DFT results

Calculations on a neutral K vacancy in CsKAgSb (Ama2) (32-atom cell) with DFT (PBEsol) yield an average nearest-neighbor outward relaxation at the defect site of -0.005 Å and a maximum host-atom displacement Δr_max of 0.729 Å.

With DFT (PBEsol), we obtain for Mg6Y6PdPtAg2Al2 (P-6) an average DOS within approximately ±0.4 eV of the Fermi level of 0.714 states/eV per atom and an E_mix (ref. Mg3Y3PtAgAl and Mg3Y3PdAgAl, both P-6) of -0.511 meV atom⁻¹.

With r2SCAN+D3(BJ), we obtain for Cd2V2O7 (C2/m) a cell volume per atom of 13.9 Å³/atom. Experimentally, Cd2V2O7 (P-1) has a volume of 12.79 Å³/atom (296 K, diffraction).

Calculations on CsNaMgO2 (C2/c) with HSE06 hybrid DFT yield a shortest nearest-neighbor distance of 1.999 Å.